DFT results

Task: estimate the r2SCAN+rVV10 result for a full inhibitor layer of hexanethiol (bound by HexSH → C6H13S* + ½ H2) on bare Ru(0001) (1.57 nm² cell, 5.7 molecules per nm²).
Answer: diameter of the widest opening once the most weakly held molecule is removed 1.2 Å, fraction of the surface covered by the molecules' van der Waals spheres 0.99, diameter of the widest opening 0.4 Å and mean height of the molecules' top atoms above the surface 10.6 Å

Task: estimate the detailed balance with unit sticking on r2SCAN+rVV10//rev-vdW-DF2 result for adsorbed Al(C5H7O2)Cl₂ on the mixed Al–Ir-terminated (110) facet of IrAl (acac: acetylacetonate) (remark: the same calculation in rev-vdW-DF2 missed its lab check on binding energies; some starts fell apart, so it may be short-lived).
Answer: log10 of the desorption rate constant in s⁻¹ (200 °C) -1.8, log10 of the desorption rate constant in s⁻¹ (300 °C) 2.2 and log10 of the desorption rate constant in s⁻¹ (400 °C) 4.9

Task: estimate the ωB97M-V/SMD//B3LYP-D4 result for the aqueous cleavage of the Ge-O bond of Ge(OGeH3)(OH)2-OGeH3 (a cluster model of GeO2) by F⁻ (3 further explicit waters, etchant at 1 mol/L, associative path) (remark: this method missed its lab check).
Answer: gas-phase electronic part of the Gibbs energy barrier at 25 °C -63.4 kJ/mol, continuum solvation part of the Gibbs energy barrier at 25 °C 65.1 kJ/mol, zero-point part of the Gibbs energy barrier at 25 °C 2.8 kJ/mol, thermal enthalpy part of the Gibbs energy barrier at 25 °C -7.2 kJ/mol and entropic (-TΔS) part of the Gibbs energy barrier at 25 °C 73.9 kJ/mol

Task: estimate the RPBE//rev-vdW-DF2 result for the reaction CH2CO* → CH2* + CO* on Ir(211) (remark: not checked against measurements).
Answer: reaction energy (each species adsorbed separately) -1.38 eV

Q: What does r2SCAN+rVV10 give for wurtzite GaN with Ca on 25% of the cation sites and Zr on 25% of the cation sites (stress-free, one quasi-random Ga24Ca12Zr12N48 cell)?
A: The mean Born effective charge of N (perpendicular to c) is -2.88 e and the mean Born effective charge of N (along c) is -3.01 e.

Q: What does rev-vdW-DF2 give for the reaction CH2* → CH* + H* on W(110)?
A: The C-H distance in the transition state (breaking bond) is 1.46 Å, the magnitude of the transition state's imaginary frequency (rigid slab) is 834 cm-1, the net Bader charge on the adsorbate in the transition state is -1.01 e and the zero-point correction to the forward barrier is -0.09 eV.

Task: estimate the r2SCAN+rVV10//rev-vdW-DF2 result for a (10-10)-oriented surface of vanadium disilicide (VSi₂) in P6₂22 (outer planes as cut: V/Si2/Si/V2 at depths of 0.0/0.6/1.3/2.0 Å) (remark: not checked against measurements).
Answer: work function 3.89 eV
In the lab, VSi2 (P6422) shows a work function of 4.63 eV (photoemission in ultrahigh vacuum).

Task: estimate the detailed balance with unit sticking on optB88-vdW//rev-vdW-DF2 result for surface-bound SiBr₂Cl₂ on silicon-terminated TaSi₂(10-12) (remark: the same calculation in rev-vdW-DF2 missed its lab check on binding energies).
Answer: log10 of the desorption rate constant in s⁻¹ (200 °C) 11.3, log10 of the desorption rate constant in s⁻¹ (300 °C) 12.2 and log10 of the desorption rate constant in s⁻¹ (400 °C) 12.8

Task: estimate the HSE06 hybrid DFT result for ZrO₂ doped with 12.5% V (cation-site basis) in the polar orthorhombic Pca2_1 phase, with 3.12% cation vacancies (cation-site basis) as charge compensation (stress-free, one quasi-random Zr27V4O64 cell) (remark: not checked against measurements; the polar phase is strongly distorted; uncertain, as one strain is very soft).
Answer: Hill bulk modulus 123 GPa and Hill shear modulus 62 GPa

Task: estimate the LAK on r2SCAN geometries result for a Zn atom (neighbours O at 1.90, 1.91 and 2.01 Å; nearest metal Ga at 2.84 Å; 1.97 Å from the defect) at an O vacancy (charge +1; the missing O was bonded to 1 Ga and 2 Zn; nearest metals Ga at 1.8 Å, Zn at 2.0 Å, Zn at 2.4 Å, Zn at 3.5 Å and Zn at 3.7 Å) in a-InGaZnO (In:Ga:Zn = 1:1:2) (remark: not checked against measurements; a learned potential made the glass; the isotropic part lacks core polarization; this form is never the stable one in HSE06).
Answer: isotropic ⁶⁷Zn hyperfine coupling 63.2 MHz, principal ⁶⁷Zn hyperfine value (smallest in size) 52.7 MHz, principal ⁶⁷Zn hyperfine value (middle in size) 60.1 MHz and principal ⁶⁷Zn hyperfine value (largest in size) 76.8 MHz

Q: What does DFT (PBEsol) give for molybdenum disilicide (MoSi₂) in I4/mmm (C11b structure, in hydrostatic tension)?
A: The hydrostatic tensile stress (at 0.8% mean linear strain) is 4.96 GPa, the hydrostatic tensile stress (at 2% mean linear strain) is 11.4 GPa, the hydrostatic tensile stress (at 4% mean linear strain) is 19.8 GPa, the hydrostatic tensile stress (at 6% mean linear strain) is 25.7 GPa, the hydrostatic tensile stress (at 8% mean linear strain) is 29.8 GPa and the hydrostatic tensile stress (at 10% mean linear strain) is 32.3 GPa.

Task: estimate the RPBE on rescaled r2SCAN geometries result for an extra F atom in amorphous MoN (mean over cells, without zero-point energy) (remark: not checked against measurements; a most stable site has a host atom moved to another place, and a lower one may have been missed; for H in metallic glasses such barriers are mostly above the measured ones; a learned potential made the glass).
Answer: activation energy of diffusion 2.60 eV

Q: What does harmonic transition-state theory on r2SCAN+rVV10//rev-vdW-DF2 give for the elementary step Al(CH₃CH(CH₂)CH₃)3Cl* → Al(CH₃CH(CH₂)CH₃)3* + Cl* on the Al termination of θ-CuAl₂(001) (remark: the same calculation in rev-vdW-DF2 missed its lab check on barriers; no saddle was found on the path)?
A: The log10 of the forward rate constant in s⁻¹ (200 °C) is 8.4, the log10 of the forward rate constant in s⁻¹ (300 °C) is 9.5, the log10 of the forward rate constant in s⁻¹ (400 °C) is 10.3 and the log10 of the backward rate constant in s⁻¹ (300 °C, per site at unit coverages) is 9.4.

Q: What does PBEsol (partly with r2SCAN force constants) + T-matrix and Boltzmann transport give for P on the O site in sapphire (alumina) (neutral, 1 unpaired electron, averaged over directions) (remark: the same calculation in r2SCAN missed its lab check; leaves out scattering by the defect's spin or reorientation)?
A: The threshold defect concentration (lowering the lattice thermal conductivity at 300 K by 10%) is 2.9e+19 cm⁻³ and the threshold defect concentration (lowering the lattice thermal conductivity at 300 K by 50%) is 4.6e+20 cm⁻³.

Q: What does r2SCAN+rVV10 give for Cr on S's site in free-standing monolayer 2H-MoS2 (remark: not checked against measurements)?
A: The formation energy when neutral (from bcc Cr and α-S) is 3.78 eV.

Q: What does r2SCAN ΔSCF on r2SCAN+rVV10 geometries give for a Cl atom (in Cl2HSi; bonded to Si; one of 2 alike) of the adsorbed product of the step N-H* + SiHCl3 → N-SiHCl2* + HCl on Si₃N₄(0001) (β phase, NH₂: 6.0 nm⁻², NH: 6.0 nm⁻²) (coverage 0.67 per nm²) (remark: its lab check passed, but had no case like this; the product may have lower forms)?
A: The core-level Cl 2p3/2 binding energy (from the vacuum level of the adsorbate-free surface, calibrated to one measured line) is 204.24 eV.

Task: estimate the r2SCAN+rVV10 result for the etch step (*O)3SiBr + HF(g) → (*O)3SiF + HBr(g) (HF replacing Br) on SiO₂(101) surface in the α-cristobalite phase with a silanol number of 4.9 OH/nm² (single silanols) (1.63 nm² cell) (remark: so low a frequency is only rough).
Answer: lower bound on the transition state's imaginary frequency 189 cm-1

Task: estimate the r2SCAN meta-GGA result for an O atom (bonded to 1 In, 1 Ga and 1 Zn; 3.17 Å from the defect) at an O vacancy holding two H (charge +2; as one H on metal and a hydroxyl; the missing O was bonded to 2 In and 1 Ga; nearest metals Ga at 1.7 Å, In at 2.0 Å, In at 2.4 Å, Ga at 3.3 Å and Zn at 3.8 Å) in amorphous InGaZnO4 of low density (4.75 g/cm³) (remark: not checked against measurements; a learned potential made the glass; without the cell's charged background, about 0.2 eV higher per unit of positive charge; with the core hole its sign may differ).
Answer: initial-state O 1s binding-energy shift (relative to its element's mean in the defect-free film) 0.62 eV and initial-state O 1s binding-energy shift (relative to the same atom without the defect) 0.38 eV

Task: estimate the RPBE result for pseudomorphic Cu on bare TiC(100) (remark: the same calculation in r2SCAN+rVV10 missed its lab check on wetting).
Answer: energy per atom to add monolayer 1 from the unstrained bulk metal (negative if it wets) 0.68 eV, energy per atom to add monolayer 2 from the unstrained bulk metal -0.43 eV, energy per atom to add monolayer 3 from the unstrained bulk metal 0.22 eV, change in surface energy from the first monolayer, against the bulk metal 1.17 J/m² and binding energy per atom of the first monolayer against free atoms (positive if bound) 2.35 eV

Task: estimate the r2SCAN meta-GGA result for an extra Zn atom in amorphous Al3O3N (charge +2, mean over cells) (remark: a learned potential made the glass).
Answer: Bader charge of Zn (at the transition state of migration) 1.18 e, net spin moment (at the transition state of migration) 0 μB, distance from Zn to its nearest atom (at the transition state of migration) 1.80 Å and strain energy of the glass (at the transition state of migration) 4.76 eV

Task: estimate the r2SCAN meta-GGA result for a near-interfacial (V_O + N) defect in the a-Al₂O₃/bixbyite In₂O₃(001) heterostructure (0.1 Å into the amorphous Al2O3 from interface 1) (remark: one site in one model; a metastable level in HSE06; includes a wider rearrangement of the stack; the same calculation in HSE06 missed its lab check).
Answer: transition level above valence band of bixbyite In2O3 (+1/0) 1.21 eV

Q: What does r2SCAN on r2SCAN+rVV10 geometries give for the reaction Zr-O + NH3 → Zr-NH2 + H-O of one molecule with one Zr-O bond in a-ZrO₂ (at one 2.02 Å bond picked for a low transition state, with the attacked Zr bonded to 6 O, and the leaving O to 3 Zr at angles of 130° and 132° to the bond) (remark: barely checked against measurements; a learned potential made the glass; other bonds change too; probably about 0.2 eV too low, to judge by coupled cluster on molecules; the search is unsure in glasses with a metal; includes the molecule's move from another atom, where it may react more easily; the attacked bond doesn't fully break)?
A: The activation barrier (from the molecule's lowest state beside the bond) is 0.77 eV.

Task: estimate the PBEsol on rescaled r2SCAN geometries result for a free-standing 2.39 nm thick (0001) film of MoP in P-6m2 (15 atomic layers, both faces Mo-terminated, 300 K, current along [1-100]) (remark: not checked against measurements).
Answer: ballistic conductance per width 19.7 G₀/nm, ballistic conductance per cross-sectional area 0.643 ×10¹⁵ S/m², ratio to the bulk's ballistic conductance per area 1.04 and ratio to the bulk's conductivity (at the same constant relaxation time) 0.676

Task: estimate the DFT-LDA result for Gd-doped tetragonal (P42/nmc) ZrO₂ with Gd on 12.5% of cation sites and compensating vacancies on 3.12% of O sites (clamped to the polar phase's (001) plane at 0% biaxial strain, in its own lowest orientation, one quasi-random Zr28Gd4O62 cell) (remark: not checked against measurements).
Answer: shortest edge of the pseudocubic cell 5.064 Å, middle edge of the pseudocubic cell 5.067 Å and longest edge of the pseudocubic cell 5.228 Å